Calculated properties

Crystal  Space group  System  measured  Theory  Remark  Result
Cr3Si-type Ti3Pt  -  at 3 GPa  Ti3Pt (Pm-3n) at ambient pressure: volume 15.91 Å³/atom (diffraction)  MEAM (force field)  -  cell volume per atom 16.2 Å³ per atom
tetragonal NbAgGa2  P4/mmm  -  -  HSE06  -  heat of formation -0.22 eV/atom
tetragonal LaHfNi  P4/nmm  -  -  PET-OMat-S (machine-learned potential)  -  VRH shear modulus G 30.25 GPa; modulus of elasticity (Hill average) 80.28 GPa; elastic stiffness constant C11 123.4 GPa; elastic stiffness constant C12 56.18 GPa; elastic stiffness constant C13 52.33 GPa; elastic stiffness constant C33 126.6 GPa
cubic HfS2  Fd-3m  -  -  r²SCAN+D3(BJ)  -  minimum optical phonon frequency ω_min at the Γ point (imaginary modes negative) 52.14 cm⁻¹; average lattice thermal conductivity at 300 K 5.507 W/mK; directionally averaged lattice thermal conductivity at 300 K without isotope scattering 5.529 W/mK
tetragonal Pd2PtAu  P4/mmm  on the lattice of Pd2CoAu  -  EAM (force field)  without LO-TO splitting  highest Γ-point phonon frequency 204 cm⁻¹
trigonal Ca3Cu2Zn2P4  P-3m1  -4.5% uniaxial strain along [0001]  -  MN15  -  calculated minimum direct energy gap 2.541 eV; strain-induced change in total energy 13.66 meV/atom; uniaxial stress (+ tensile, − compressive) -4.645 GPa
BN  F-43m  +3.6% uniaxial strain along [111], other dimensions held  -  CHGNet 0.3.0 (machine-learned potential)  -  strain-induced change in total energy 15.68 meV/atom; uniaxial stress (+ tensile, − compressive) 23.51 GPa
tetragonal K2BeGeTe4  I-4  -  -  GGA-PBEsol  -  heat of formation -0.52 eV/atom
trigonal NbW2Mo2C5  P3m1  -  -  GGA-PBEsol  -  heat of formation -0.23 eV/atom
tetragonal BaTeSe2  P4mm  +2% biaxial strain in the (001) plane, other dimensions held  -  HSE03  -  calculated VBM–CBM gap 0.00 eV
trigonal HfZr3In2  P-3m1  -  -  PET-OMat-S (machine-learned potential)  -  cell volume per atom 22.3 Å³ per atom
monoclinic CsLiSnBr4Cl2  C2  -  -  MACE-MPA-0+D3(BJ) (machine-learned potential)  -  cell volume per atom 35.2 Å³ per atom
BiNbO4  I41/a  -  -  r²SCAN  -  direction-averaged hole mass mh (harmonic mean) 1.263 m₀
tetragonal CuTlTe2  I-42d  -1.5% biaxial strain in the (001) plane, other dimensions held  -  GGA-PBEsol  -  DOS within ~0.2 eV of EF 0.106 states/eV per atom; strain-induced change in total energy 4.367 meV/atom; average in-plane normal stress (+ tensile, − compressive) -1.605 GPa
tetragonal Au2Cu2SnSb  I4mm  -1% biaxial strain in the (001) plane  -  r²SCAN  -  cell volume per atom 18.3 Å³ per atom
In3Ga2B2As7  R3m  -  -  PET-OMAD-S (machine-learned potential)  -  VRH shear modulus G 31.19 GPa; modulus of elasticity (Hill average) 80.91 GPa; elastic stiffness constant C11 101.4 GPa; elastic stiffness constant C12 46.15 GPa; elastic stiffness constant C13 38.68 GPa; elastic stiffness constant C33 154.9 GPa